First-principles data

Formula, Space group, Theory, Remark, Theoretical band gap [eV], observed
CaNiO6Sm2, P2_1/c, DFT-HSE06, 4f levels left out, 3.2, -
Al9HO26Te4, Cm, DFT-HSE06, -, 4.1, -
orthorhombic B12C2Mg, -, DD-r2SCANH, -, 3.1, -
GaInS3, Cmc2_1, DFT-HSE06, -, 2.6, GaInS3 (P61): band gap 2.73 eV (imaging spectroscopic ellipsometry)